Computed values

Calculations on V substituting for Hf (site 2 of 2) in Hf5NbN6 in R32 (1 in 20) with mTASK yield a D(E) averaged from about 0.4 eV below to about 0.4 eV above EF of 0.269 states/eV per atom.
Calculations on Sn substituting for As (site 4 of 4) in In3GaAs4 in Pm (1 in 16) with MACE-MPA-0 (machine-learned potential) yield a substitutional energy of 0.9 eV.
With r2SCAN+rVV10, we obtain for the (110) surface of Ra2YMoO6 in Fm-3m (11.9 Å film) a work function Φ of 3.1 eV.
Calculations on a sheet of W2S3Se in P21/m (1 layer) with HSE06@PBE (remark: doubtful) yield an EA of 3.7 eV.
Calculations on ZrGe (zirconium germanide) in Cmcm with r2SCAN+SOC (remark: doubtful: it includes the strain energy of another functional's geometry) yield an enthalpy of formation of -0.9 eV/atom.
With DFT (r2SCAN), we obtain for a neutral Ru-on-Si antisite (next to 3 Ru and 6 Ta) in TaRuSi in P21/m (36-atom cell) a D(E) averaged from about 0.4 eV below to about 0.4 eV above EF of 0.595 states/eV per atom.
With DFT (PBEsol), we obtain for substitutional Sn on the Cr site (Sn_Cr) in CuInCr4S8 (copper indium chromium sulfide) in F-43m (substituted fraction x = 1/8) an a-axis length of 10.04 Å, an average nearest-neighbor distance at the 6-coordinate dopant site of 2.585 Å and a volume change per atom of 2.373 %.
With SOGGA, we obtain for Ag3SiTe4 in Pmn21 a D(E) averaged from about 0.4 eV below to about 0.4 eV above EF of 0.524 states/eV per atom.
With DFT (r2SCAN), we obtain for the (010) surface of PtNiCu3 in Imm2 (5.3 Å film) an average nearest-neighbor distance ⟨dNN⟩ of 2.479 Å, a separation of the film's two opposite outermost atomic planes of 3.750 Å and a minimum atomic pair distance r_min of 2.447 Å.
Calculations on the (010) surface of Ba2RuO2Se2 in C2/m (6.0 Å film) with DFT (PBEsol) yield a work function Φ of 2.9 eV.
Calculations on the (100) surface of CuNb2O6 (copper niobium oxide) in P-1 (t_film = 7.3 Å) with DFT (PBEsol) (remark: not the ground state) yield an IP of 5.8 eV.
With DFT (PBEsol), we obtain for La2ScAg intermetallic in P4mm a D(E) averaged from about 0.4 eV below to about 0.4 eV above EF of 1.314 states/eV per atom.
Calculations on half-Heusler TiPtGe in F-43m with SevenNet-0 (machine-learned potential) yield an average volume per atom of 18 Å³ per atom.
With vdW-DF-cx, we obtain for the (10-10) surface of LaIr intermetallic in P63/mmc (t_film = 7.7 Å) a work function Φ of 1.7 eV.
With PET-OMAD-S (machine-learned potential), we obtain for the (100) surface of CaAlSiN3 in P21 (t_film = 4.9 Å) a surface energy γ of 1.5 J m⁻².
Calculations on substitutional Al on the Zn site (Al_Zn) (6-fold site) in SrZn2 intermetallic in P63/mmc (substituted fraction x = 1/24) with DFT (r2SCAN) yield an a-axis length of 5.884 Å, a c of 8.920 Å, an average nearest-neighbor distance at the 6-coordinate dopant site of 2.748 Å and a volume change per atom of 0.224 %.
Calculations on Pb at a substitutional site (Pb_Si) in Si in Ia-3 (substituted fraction x = 1/64) with PET-OMat-S (machine-learned potential) yield a substitutional energy of 1.3 eV.
Calculations on a neutral Sb antisite on the Ge site (Sb_Ge) (site 2 of 2) in La8Ge5Sb in I-4 (28-atom cell, μi = μi(pure element)) with DFT (r2SCAN) yield a ΔEf of -0.8 eV.
With hybrid DFT (HSE06), we obtain for Rb2ReCl6 (rubidium rhenium chloride) in Fm-3m (remark: not the ground state) a calculated band-gap energy of 2.9 eV.
Calculations on substitutional Bi on the Hg site (Bi_Hg) in Mg3HgSe4 (magnesium mercury selenide) in Pmn21 (substituted fraction x = 1/4) with r2SCAN+D3(BJ)-ATM yield a substitutional energy of 1.3 eV.
Calculations on Sn2HfF8 (tin hafnium fluoride) in C2/m with PET-MAD-S 1.6 (machine-learned potential) (remark: doubtful: it includes the strain energy of another functional's geometry) yield an enthalpy of formation of -3.1 eV/atom.
Calculations on the (100) surface of Cd2SnO4 (cadmium tin oxide) in C2/m (t_film = 10.0 Å) with DFT (PBEsol) yield an EA of 5.5 eV.
With r2SCAN+D3(BJ), we obtain for Hf3PtS8 (hafnium platinum sulfide) in P2/m an electron effective mass of 0.71 m_0.
Calculations on a (110) surface slab of VWFe2 intermetallic (≈8 Å thick, Fe → Ni substitution at the outermost Fe sites) with DFT (PBEsol) yield a work function Φ of 4.4 eV.
With DFT (PBEsol), we obtain for YScCS in R3m an elastic stiffness coefficient c33 of 224.4 GPa, an elastic stiffness coefficient c44 of 92.29 GPa, a VRH Poisson's ratio of 0.218, an isotropic aggregate VP of 7.210 km/s, a transverse elastic wave velocity in the polycrystal of 4.330 km/s and an elastic-constant Debye temperature TD of 559.7 K.
With HSE12, we obtain for the (11-20) surface of SnGe4Se2Te3 in R3m (4.1 Å film) (remark: doubtful: it includes the strain energy of another functional's geometry) a surface energy γ of 0.1 J m⁻².
Calculations on Ba2In2O5 in C2/m with HISS yield a calculated maximum bandgap in the neighbourhood of the Fermi energy of 4.106 eV and a calculated energy gap between occupied and unoccupied states of 4.106 eV. Experiment gives Ba2In2O5 (Ima2) an optical gap of 2.94 eV (at an unstated temperature, by diffuse reflectance spectroscopy, on a polycrystal).
With AM05, we obtain for substitutional Ga on the Ge site (Ga_Ge) (site 3 of 5) in SnGe5S3Te3 in P1 (substituted fraction x = 1/10) (remark: doubtful: it includes the strain energy of another functional's geometry) a substitutional energy of -0.1 eV.
With PBEsol+DMFT, we obtain for MgCr6P4 (magnesium chromium phosphide) in P-6m2 a largest paramagnetic-state d-shell local moment at long times of 0.655 μB and a largest instantaneous d-electron local moment of 2.038 μB.
Calculations on MgIrSn in P4/nmm with vdW-DF-cx+SOC yield a D(E) averaged from about 0.4 eV below to about 0.4 eV above EF of 0.383 states/eV per atom.
With r2SCAN+SOC, we obtain for the (10-10) surface of SrLa2 in P-3m1 (13.1 Å film) a work function Φ of 2.8 eV.
With r2SCAN+SOC, we obtain for a neutral Ge self-interstitial (Ge_i) in BaMg4Ge2Si in P4/mmm (32-atom cell, μi = μi(pure element)) a ΔEf of 1.4 eV.